First-principles data

1. Ti4Mo2CN [P-3m1]: DFT (PBE) volume 13.4 Å^3/atom
2. HgCl [I4/mmm]: DFT-LDA formation energy -0.65 eV/atom [observed: formation enthalpy = -264.9 kJ/mol for Hg2Cl2 (calomel, tetragonal, 298 K)]
3. rock-salt ScN [Fm-3m]: SevenNet-l3i5 (machine-learned potential) volume 11.5 Å^3/atom [observed: volume = 11.46 Å³/atom (diffraction)]
4. Cr3Pd3C [I-42d]: DFT (PBE) net spin moment 0.00 μB per atom